Benchmark for Rb5Au3O2 (Pbam)

### Volume
| source | value | notes |
|---|---|---|
| r2SCAN+rVV10 | 28.92 Å³/atom | calculated |
| r2SCAN | 29.94 Å³/atom | calculated |
| PBE | 31.75 Å³/atom | calculated |
| HSE06 | 30.98 Å³/atom | calculated |
| PET-MAD-S 1.6+D3(BJ) (machine-learned potential) | 28.98 Å³/atom | calculated |
| PBEsol | 29.16 Å³/atom | calculated |
| measured | 29.92 Å³/atom | diffraction |